First-principles data

In experiments on HfSiO4 (I41/amd), the volume is 10.73 Å³/atom (diffraction). We ran DFT-PBE on HfSiO4 (I41/amd) and found that its volume is 11.1 Å³ per atom.

When Ag2RhIr (P3m1, no. 156) is calculated with DFT-PBEsol, the lowest optical phonon at the zone centre (negative if imaginary) is 56.64 cm⁻¹, the resistivity from phonons at 300 K (in the basal plane) is 11.32 μΩ cm, the resistivity from phonons at 300 K (along c) is 16.18 μΩ cm, the electron-phonon coupling constant λ is 0.305 and the electrons' mean free path at 300 K is 7.905 nm.

We ran optB88-vdW on ScLiS2 (R-3m, no. 166) (external pressure of 4 GPa) and found that its hole mass (harmonic mean over directions) is 0.688 m_e.

We ran DFT-PBE on Al2CuPt (P4/mmm, no. 123) and found that its lowest optical phonon at the zone centre (negative if imaginary) is 85.47 cm⁻¹.

We ran DFT-PBEsol on Hg4Te3S (P-43m, no. 215) and found that its transverse speed of sound in a polycrystal is 1.206 km/s and its elastic Debye temperature is 127.5 K.

When Al2GaPSb2 (P3m1, no. 156) is calculated with DFT-PBEsol, the shear modulus (Hill average) is 33.23 GPa, the Young's modulus (Hill average) is 84.28 GPa, the elastic constant C11 is 109.6 GPa, the elastic constant C12 is 38.32 GPa, the elastic constant C13 is 32.20 GPa and the elastic constant C33 is 120.2 GPa.

We ran DFT-PBEsol on Ru5Ir (R32) (remark: without LO-TO splitting) and found that its top optical phonon is 262 cm⁻¹.

We ran PBE0 on NaNCO (R3m, no. 160) and found that its computed band gap is 6.73 eV.

We ran DFT-PBEsol on AlCuNi (I4mm, no. 107) and found that its density of states within about 0.2 eV of the Fermi level is 0.446 states/eV per atom, its mean Fermi velocity is 6.587 10⁵ m/s, its elastic constant C11 is 170.9 GPa, its elastic constant C12 is 174.8 GPa, its elastic constant C13 is 148.5 GPa and its elastic constant C33 is 211.3 GPa.

When Ta2RhCu (I4/mmm) is calculated with DFT-PBE, the density of states within about 0.2 eV of the Fermi level is 0.809 states/eV per atom and the mean Fermi velocity is 4.548 10⁵ m/s.

When SrTe (Fm-3m) (on the lattice of BaTe) is calculated with DFT-PBEsol, the mean distance to the nearest neighbour is 3.475 Å and the mean distance from the Sr site to its 6 nearest neighbours is 3.475 Å.

Measurements on BeSe (F-43m) find a bulk modulus of 92.2 GPa (zinc blende (B3), powder, 300 K). When zinc-blende BeSe (F-43m) is calculated with DFT-PBEsol, the bulk modulus is 80 GPa.

Measurements on ZnO (P63mc) at ambient pressure find a volume of 11.90 Å³/atom (293 K, diffraction). We ran PET-MAD-S 1.6 (machine-learned potential) on ZnO (external pressure of 4 GPa) and found that its volume is 11.5 Å³ per atom.

We ran PBEsol+SOC on InScN2 (R-3m, no. 166) (remark: doubtful: it includes the strain energy of another functional's geometry) and found that its energy of formation is -0.94 eV per atom.

We ran DFT-PBEsol on Ru2CuNi (P3m1) and found that its energy of formation is 0.13 eV per atom.

As measured, CdSe (P63mc) has a Poisson's ratio of 0.37, a longitudinal speed of sound of 3.63 km/s, a transverse speed of sound of 1.622 km/s (polycrystal, 295 K, ultrasonic pulse-echo) and a Debye temperature of 180 K. We ran DFT-PBEsol on zinc blende CdSe and found that its Poisson's ratio (Hill average) is 0.367, its longitudinal speed of sound in a polycrystal is 3.598 km/s, its transverse speed of sound in a polycrystal is 1.649 km/s and its elastic Debye temperature is 181.7 K.

Measurements on GaCaN (P4/nmm) find a volume of 16.05 Å³/atom (diffraction). We ran r²SCAN+D3(BJ) on GaCaN (P4/nmm, no. 129) and found that its volume is 15.6 Å³ per atom.

When BaAlSi (P-6m2) (on the lattice of BaAlGe) is calculated with DFT (r2SCAN), the elastic constant C13 is 19.48 GPa, the elastic constant C33 is 75.91 GPa, the elastic constant C44 is 36.17 GPa, the Drude plasma energy (mean over directions) is 3.352 eV, the Drude plasma energy (in the basal plane) is 3.771 eV and the Drude plasma energy (along c) is 2.296 eV.

In the lab, NbAs2 (C2/m) shows a volume of 18.01 Å³/atom (295 K, diffraction). When NbAs2 (C2/m) is calculated with DFT-PBEsol, the volume is 17.7 Å³ per atom.

Experimentally, SiC (P63mc) has a volume of 10.34 Å³/atom (8-layer polytype, diffraction). When 8H-SiC (P63mc) (started as P63mc (form 1)) is calculated with DFT (LDA), the volume is 10.2 Å³ per atom.

Experiment gives Os (P63/mmc) at ambient pressure a band gap of 0 eV (a metal, no gap). When Os (P63/mmc) (at 6 GPa) is calculated with DFT-PBE, the computed band gap is 0.00 eV.

We ran DFT-PBE on hcp Mg and found that its resistivity times mean free path, ρλ (along c) is 9.101 10⁻¹⁶ Ω m².

We ran DFT-PBEsol on TiZr3N4 (P4/mmm) (on the lattice of HfZr3N4) and found that its resistivity from phonons at 300 K (in the basal plane) is 38.07 μΩ cm, its resistivity from phonons at 300 K (along c) is 28.63 μΩ cm, its electron-phonon coupling constant λ is 1.610 and its electrons' mean free path at 300 K is 2.642 nm.

As measured, unstrained Be2C (Fm-3m) has a volume of 6.77 Å³/atom (diffraction). When antifluorite Be2C (biaxially strained by +0.8% in the (001) plane) is calculated with DFT-PBE, the volume is 6.9 Å³ per atom.

Measurements on unstrained BN (phase not stated) find a band gap of 6.4 eV (300 K, indirect). We ran HSE06@PBE on wurtzite BN (biaxially strained by -0.8% in the (11-20) plane) and found that its computed band gap is 6.53 eV.

Experiment gives RbCl (Fm-3m) a band gap of 8.2 eV (NaCl type). We ran GW (G0W0@PBE) on rock salt RbCl and found that its computed band gap is 7.76 eV.

When AlInN2 (R3m, no. 160) (biaxially strained by -0.8% in the (0001) plane) is calculated with DFT-PBE, the mean electron mass is 0.14 electron masses.

We ran DFT-PBEsol on HfTiN2 (P4/nmm) (2 + 2 superlattice) and found that its resistivity at 300 K is 24.3 μΩ cm.

As measured, unstrained GaSb (cubic, F-43m) has a band gap of 0.72 eV (300 K). When GaSb (biaxially strained by -2% in the (001) plane) is calculated with PBE+SOC, the computed band gap is 0.00 eV.

Experimentally, unstrained InP (F-43m) has a hole mass of 0.56 m_e (300 K), a shear modulus of 34 GPa and a Young's modulus of 89 GPa. We ran DFT-PBEsol on InP (ε_[110] = +2.4%, uniaxial) and found that its hole mass (harmonic mean over directions) is 0.100 m_e, its shear modulus (Hill average) is 32.14 GPa, its Young's modulus (Hill average) is 82.55 GPa, its energy relative to the unstrained cell is 3.708 meV/atom and its uniaxial stress, positive in tension is 2.009 GPa.

When Li4H3I (Pm-3m, no. 221) is calculated with vdW-DF-cx (remark: doubtful), the hole mass (harmonic mean over directions) is 0.833 m_e.

We ran DFT-PBEsol on NbSiAs (P4/nmm) (+2% biaxial strain in the (001) plane) and found that its resistivity times mean free path, ρλ (along c) is 43.73 10⁻¹⁶ Ω m², its energy relative to the unstrained cell is 13.54 meV/atom and its mean in-plane stress, positive in tension is 6.491 GPa.